Computed values

Formula  Space group  Case  Method  Remark  Formation energy [eV per atom]  measured
ZrMoCN  P3m1  -  RPA@r2SCAN  -  -0.41  -
Ni2BrCl3  No. 2  P-1 order with 50% unlike pairs  rVV10  doubtful: it relaxed to a cell whose proportions differ from the given one's by over 8%  -0.63  -
Pd3RuTe6  Cm  -  GGA-PBEsol  -  -0.21  -
Sb2Te3  No. 11  -  r2SCAN+D3(BJ)  -  -0.06  Sb2Te3 (R-3m): formation enthalpy -59.05 kJ/mol, or -0.1224 eV/atom (powder, 298 K, EMF with glycerol electrolyte)
ZrSn2S4Se2  No. 8  -  PET-OMat-S+D3(BJ) (machine-learned potential)  -  -0.81  -
AgPAsN  No. 24  -  GGA-PBEsol  -  0.07  -
Hf2TaNiSi4  Pmm2  -  r2SCAN-L  doubtful: it includes the strain energy of another functional's geometry  -0.26  -
6H-SiC  No. 186  started as P63mc (form 1)  MS-B86bl  -  -0.28  formation enthalpy -65.2 kJ/mol, or -0.338 eV/atom (6H, 298 K)
Sr3Sc2O7  No. 139  -  r²SCAN  -  -3.04  -
CaCd2O3  No. 65  -  r2SCAN+rVV10  doubtful: it includes the strain energy of another functional's geometry  -1.62  -
Cu4In3Sn3  No. 156  -  r²SCAN  -  0.00  -
W6CoPtNi4  Amm2  -  PET-OMat-S (machine-learned potential)  -  0.03  -
Sb3Se4  P63/m  -  r2SCAN+SOC  doubtful: it includes the strain energy of another functional's geometry  -0.07  -
YCrCo6  No. 123  -  LDA  doubtful  0.04  -
In3AlP2Sb2  No. 8  -  r²SCAN  -  -0.29  -
ζ-Mn2N  Pbcn  -  HSE  doubtful: it relaxed to a cell whose proportions differ from the given one's by over 8%  -0.10  -